V6O13 in C2/m
functional: DFT-PBE
volume: 12 Å³/atom
measured: volume 11.49 Å³/atom (diffraction)

tetragonal Ra11VO13 in P4/mmm, no. 123
functional: r2SCAN+U
density: 8.48 g/cm³
energy above competing phases: 23 meV/atom

hexagonal Sc3NiAl3Si2 in P-62m, no. 189
functional: DFT-PBE
volume: 17 Å³/atom

monoclinic Sc3SbSe6 in C2/m, no. 12
functional: r2SCAN+rVV10
magnetic moment: 0.0 μB/atom

rhombohedral NaBaTiNbO6 in R3m, no. 160
functional: DFT-r2SCAN
theoretical least direct gap: 2.61 eV

rhombohedral MgTiN2 in R-3m, no. 166
functional: DFT-HSE06
volume: 10 Å³/atom

hexagonal Sc3Ru2Si3 in P63/mcm, no. 193
functional: DFT-r2SCAN
formation energy: -0.7 eV/atom

Tm2O3 in C2/m, gap: HSE06, wavelength: 589, thickness: 500
functional: DFT-PBE
remark: 4f levels left out
theoretical Kane energy of the transition across the least direct gap: 1.24 eV

monoclinic copper(I) perrhenate (CuReO4) in C2/c, no. 15
functional: r2SCAN+rVV10
magnetic moment: 0.0 μB/atom

orthorhombic Ce2Pt3Ge5 in Ibam, no. 72
functional: DFT-r2SCAN
density: 10.57 g/cm³
energy above competing phases: 1 meV/atom
cohesive energy: 5.33 eV/atom
states at Fermi level: 0.36 per eV per atom

tetragonal Tl2HgSnSe4 in I-42m, no. 121
functional: DFT-r2SCAN
formation energy: -0.4 eV/atom

tetragonal magnesium (Mg) in I4/mmm, no. 139
functional: DFT-r2SCAN
formation energy: 0.0 eV/atom

monoclinic Na(NH3)NH2 in Cc, no. 9
functional: DFT-r2SCAN
formation energy: -0.3 eV/atom

Na4ICl3 in Cmcm
functional: DFT-PBE
theoretical band gap: 3.8 eV

SbNH3Cl5 in P1
functional: r2SCAN+D4
volume: 22 Å³/atom

triclinic potassium tetrafluoromanganate(III) (KMnF4) in P-1, no. 2
functional: r2SCAN+U+rVV10
volume: 13 Å³/atom
measured: KMnF4 (P21/c): volume 14.15 Å³/atom (293 K, diffraction)